Q: What does HSE06@PBE give for Na2SrGeS4 (I-42m) (-3% uniaxial strain along [001])?
A: The calculated smallest valence-to-conduction band gap at the same k-point is 3.702 eV.
Experiment gives unstrained Na2SrGeS4 (R3c) an optical gap of 3.8 eV (at an unstated temperature, from the absorption edge).

Task: estimate the DFT (PBEsol) result for Ba₂HfPbO₆ (P4/mmm).
Answer: Hill shear modulus 86.92 GPa, VRH Young's modulus 217.3 GPa, single-crystal elastic constant C11 285.7 GPa, single-crystal elastic constant C12 76.09 GPa, single-crystal elastic constant C13 76.35 GPa and single-crystal elastic constant C33 275.5 GPa